Calculated properties

lanthanum scandium oxide (P3m1) by r²SCAN => cell volume per atom 13.9 Å3/atom; vs expt.: LaScO3 (Pnma): volume 13.31 Å³/atom (diffraction)
zinc vanadium selenide (Zn2VSe4) (I-4), under biaxial strain of -1.2% in the (001) plane by r²SCAN => cell volume per atom 24.0 Å3/atom
yttrium manganese gallium boride (Y2Mn2Ga2B) (C2/m), under biaxial strain of +0.5% in the (100) plane by PET-OMAD-S (machine-learned potential) => cell volume per atom 16.4 Å3/atom
Au2CdSiSe2Te2 (Fmm2) by PBEsol => cell volume per atom 27.4 Å3/atom
scandium hafnium gold silicide (ScHfAu4Si2) (Amm2), under biaxial strain of -2.4% in the (001) plane by PBEsol => cell volume per atom 16.7 Å3/atom
Mn-Pd-Cu compound MnPd4Cu (P-1) by PBEsol => cell volume per atom 13.9 Å3/atom
SnAg3Au3In5 (P3m1) by PBEsol => cell volume per atom 22.1 Å3/atom
MoTiTe4 (P-6m2) by r2SCAN+rVV10 => cell volume per atom 26.8 Å3/atom